Simulation summary

NiFe5Te6 (space group P-3m1)
functional: PET-OMat-S (machine-learned potential)
shear modulus (Hill average): 35.80 GPa
Young's modulus (Hill average): 79.98 GPa
elastic constant C11: 83.49 GPa
elastic constant C12: 3.13 GPa
elastic constant C13: 12.82 GPa
elastic constant C33: 90.14 GPa

Nb3HfSi4 (space group Pmmm)
functional: PBEsol
volume: 15.8 Å³ per atom

GaInSe2 (space group P-6m2)
functional: LDA
hole mass (harmonic mean over directions): 0.138 m_e

CuLi4AsF3 (space group P6/mmm), P = 3 GPa
functional: revPBE
density of states within about 0.2 eV of the Fermi level: 0.441 states/eV per atom

LaGdSi4 (space group I-4m2)
functional: PBEsol
energy of formation: -0.69 eV per atom

Zr2Hf2C3N (space group R-3m), biaxially strained by -1.2% in the (0001) plane
functional: PBEsol
volume: 12.1 Å³ per atom

Ti2Zr3Si3 (space group P63/mcm)
functional: revTPSS
energy of formation: -0.96 eV per atom

Rh6ScC2S2 (space group Pm), biaxially strained by +1% in the (100) plane
functional: PBE
volume: 13.9 Å³ per atom

CrSi2 (space group I4/mmm)
functional: PBE
bulk modulus: 195 GPa
expt.: CrSi2 (P6222): bulk modulus 172 GPa (single crystal)

AgCuCo (space group P3m1)
functional: PBEsol
remark: not the ground state
volume: 13.0 Å³ per atom

SiSn (space group R-3m), +2% biaxial strain in the (11-20) plane
functional: TPSS
remark: without LO-TO splitting
top optical phonon: 416 cm⁻¹

protoenstatite (MgSiO3), biaxially strained by +1.2% in the (001) plane
functional: LDA
energy relative to the unstrained cell: 2.119 meV/atom
mean in-plane stress, positive in tension: 2.984 GPa